Computed values

Crystal  Space group  Functional  Largest atomic spin magnetic moment [μ_B]  observed
CrSBr  Pmmn  rev-vdW-DF2  2.885  ordered moment = 3.09 μB (orthorhombic FeOCl-type, for Cr, 1.8 K, neutron powder diffraction)